Calculated properties

Compound & Symmetry & Case & Method & Remark & Result & lab value \\
\hline
wurtzite HgTe & P63mc & - & PET-OMat-S+D3(BJ) (machine-learned potential) & - & elastic constant C44 11.02 GPa; Poisson's ratio (Hill average) 0.357; longitudinal speed of sound in a polycrystal 2.741 km/s; transverse speed of sound in a polycrystal 1.294 km/s; elastic Debye temperature 132.3 K & HgTe (F-43m): Poisson's ratio 0.344 (isotropic average of measured elastic constants), longitudinal speed of sound 2.76 km/s (298 K), Debye temperature 147 K \\
RaSnCl6 & R-3 & - & PET-MAD-S 1.6+D3(BJ) (machine-learned potential) & - & elastic constant C44 13.18 GPa; Poisson's ratio (Hill average) 0.281; longitudinal speed of sound in a polycrystal 3.058 km/s; transverse speed of sound in a polycrystal 1.687 km/s; elastic Debye temperature 187.0 K & - \\
Sc3Y2Al2N7 & R3m & - & PET-OMAD-S (machine-learned potential) & - & elastic constant C44 119.5 GPa; Poisson's ratio (Hill average) 0.238; longitudinal speed of sound in a polycrystal 8.550 km/s; transverse speed of sound in a polycrystal 5.014 km/s; elastic Debye temperature 739.5 K & - \\
tetragonal AgScF$_4$ & P4/mmm, no. 123 & - & PET-MAD-S 1.6+D3(BJ) (machine-learned potential) & - & elastic constant C44 29.64 GPa; Poisson's ratio (Hill average) 0.311; longitudinal speed of sound in a polycrystal 5.715 km/s; transverse speed of sound in a polycrystal 2.990 km/s; elastic Debye temperature 430.1 K & - \\
trigonal Ru$_4$CuNi & P3m1, no. 156 & - & PET-OMat-S (machine-learned potential) & - & elastic constant C44 91.00 GPa; Poisson's ratio (Hill average) 0.290; longitudinal speed of sound in a polycrystal 5.971 km/s; transverse speed of sound in a polycrystal 3.249 km/s; elastic Debye temperature 456.8 K & - \\
La2Cu6Ga & P-3m1 & - & PET-MAD-S 1.6 (machine-learned potential) & - & elastic constant C44 30.99 GPa; Poisson's ratio (Hill average) 0.397; longitudinal speed of sound in a polycrystal 3.538 km/s; transverse speed of sound in a polycrystal 1.461 km/s; elastic Debye temperature 191.2 K & - \\
hexagonal HfTaAl & P6$_3$/mmc, no. 194 & - & MACE-MPA-0 (machine-learned potential) & - & elastic constant C44 56.66 GPa; Poisson's ratio (Hill average) 0.317; longitudinal speed of sound in a polycrystal 4.705 km/s; transverse speed of sound in a polycrystal 2.437 km/s; elastic Debye temperature 309.2 K & - \\
cubic TaCu & Pm$\bar{3}$m, no. 221 & - & DFT-LDA & - & elastic constant C44 73.72 GPa; Poisson's ratio (Hill average) 0.423 & - \\
rhombohedral RhAgF$_6$ & R$\bar{3}$, no. 148 & - & SevenNet-0 (machine-learned potential) & doubtful: it relaxed to a cell whose proportions differ from the given one's by over 8% & elastic constant C44 11.00 GPa; Poisson's ratio (Hill average) 0.280; longitudinal speed of sound in a polycrystal 2.286 km/s; transverse speed of sound in a polycrystal 1.263 km/s; elastic Debye temperature 168.3 K & - \\
trigonal BaSiV$_2$O$_8$ & P$\bar{3}$m1, no. 164 & - & CHGNet 0.3.0 (machine-learned potential) & - & elastic constant C44 21.36 GPa; Poisson's ratio (Hill average) 0.332; longitudinal speed of sound in a polycrystal 5.543 km/s; transverse speed of sound in a polycrystal 2.781 km/s; elastic Debye temperature 374.8 K & - \\
tetragonal BeMnO$_2$ & I$\bar{4}$2d, no. 122 & at the lattice parameters of BeCdO$_2$ & HSE06 hybrid DFT & - & elastic constant C44 93.83 GPa; largest spin moment on one atom 4.551 μB; Poisson's ratio (Hill average) 0.265; longitudinal speed of sound in a polycrystal 7.165 km/s; transverse speed of sound in a polycrystal 4.050 km/s; elastic Debye temperature 613.9 K & - \\
tetragonal Sc$_4$Rh$_8$Zn$_2$AlGa & I4/mmm, no. 139 & - & PET-OMat-S (machine-learned potential) & - & elastic constant C44 71.94 GPa; Poisson's ratio (Hill average) 0.302; longitudinal speed of sound in a polycrystal 5.387 km/s; transverse speed of sound in a polycrystal 2.868 km/s; elastic Debye temperature 385.3 K & - \\
tetragonal Sc$_2$HfIn & P4/mmm, no. 123 & - & PET-OMat-S (machine-learned potential) & - & elastic constant C44 66.66 GPa; Poisson's ratio (Hill average) 0.258; longitudinal speed of sound in a polycrystal 4.259 km/s; transverse speed of sound in a polycrystal 2.433 km/s; elastic Debye temperature 283.2 K & - \\
tetragonal TiSiSe & P4/nmm, no. 129 & - & PET-OMAD-S (machine-learned potential) & - & elastic constant C44 86.27 GPa; Poisson's ratio (Hill average) 0.226; longitudinal speed of sound in a polycrystal 6.384 km/s; transverse speed of sound in a polycrystal 3.799 km/s; elastic Debye temperature 499.9 K & - \\
wurtzite HgSe & P63mc & - & AM05 & - & elastic constant C44 9.70 GPa; Poisson's ratio (Hill average) 0.397; longitudinal speed of sound in a polycrystal 2.927 km/s; transverse speed of sound in a polycrystal 1.212 km/s; elastic Debye temperature 131.8 K & HgSe (F-43m): Poisson's ratio 0.361 (isotropic average of measured elastic constants), Debye temperature 151 K (from elastic constants, 10 MHz pulse-echo elastic constants) \\
tetragonal LaZn$_2$Si$_2$N & P4/mmm, no. 123 & - & MACE-MPA-0 (machine-learned potential) & - & elastic constant C44 42.30 GPa; highest zone-centre vibration of the computed cell 491.0 cm⁻¹; Poisson's ratio (Hill average) 0.344; longitudinal speed of sound in a polycrystal 5.314 km/s; transverse speed of sound in a polycrystal 2.591 km/s; elastic Debye temperature 341.2 K & - \\
trigonal Co$_5$Si & P$\bar{3}$m1, no. 164 & - & MACE-MPA-0 (machine-learned potential) & - & elastic constant C44 55.10 GPa; Poisson's ratio (Hill average) 0.389; longitudinal speed of sound in a polycrystal 5.998 km/s; transverse speed of sound in a polycrystal 2.558 km/s; elastic Debye temperature 388.6 K & - \\
cubic CdY & Pm$\bar{3}$m, no. 221 & - & DFT (PBEsol) & - & elastic constant C44 47.20 GPa; Poisson's ratio (Hill average) 0.301; longitudinal speed of sound in a polycrystal 3.944 km/s; transverse speed of sound in a polycrystal 2.104 km/s; elastic Debye temperature 239.4 K & - \\
trigonal Co$_7$AgNi$_2$ & P3m1, no. 156 & - & MACE-MPA-0 (machine-learned potential) & - & elastic constant C44 55.77 GPa; Poisson's ratio (Hill average) 0.309; longitudinal speed of sound in a polycrystal 5.500 km/s; transverse speed of sound in a polycrystal 2.890 km/s; elastic Debye temperature 424.1 K & - \\
hexagonal RbKNaSb & P$\bar{6}$m2, no. 187 & - & SevenNet-l3i5 (machine-learned potential) & - & elastic constant C44 6.89 GPa; Poisson's ratio (Hill average) 0.276; longitudinal speed of sound in a polycrystal 2.888 km/s; transverse speed of sound in a polycrystal 1.606 km/s; elastic Debye temperature 155.5 K & - \\
Pt2CuAl4 & I4/mmm & on the lattice of Co2CuAl4 & PET-OMat-S (machine-learned potential) & - & elastic constant C44 79.36 GPa; Poisson's ratio (Hill average) 0.351; longitudinal speed of sound in a polycrystal 5.487 km/s; transverse speed of sound in a polycrystal 2.630 km/s; elastic Debye temperature 368.7 K & - \\
tetragonal CoNi$_2$Al$_3$ & P4/mmm, no. 123 & at the lattice parameters of CoNi$_2$Ga$_3$ & SevenNet-0 (machine-learned potential) & - & elastic constant C44 68.91 GPa; Poisson's ratio (Hill average) 0.370; longitudinal speed of sound in a polycrystal 6.013 km/s; transverse speed of sound in a polycrystal 2.734 km/s; elastic Debye temperature 398.5 K & - \\
H4NI & P4/nmm & - & PET-OMAD-S+D3(BJ) (machine-learned potential) & - & elastic constant C44 11.56 GPa; Poisson's ratio (Hill average) 0.178 & - \\
MgGeS2 & P4/mmm & - & DFT-LDA & - & elastic constant C44 37.27 GPa; Poisson's ratio (Hill average) 0.227; longitudinal speed of sound in a polycrystal 6.311 km/s; transverse speed of sound in a polycrystal 3.753 km/s; elastic Debye temperature 471.6 K & - \\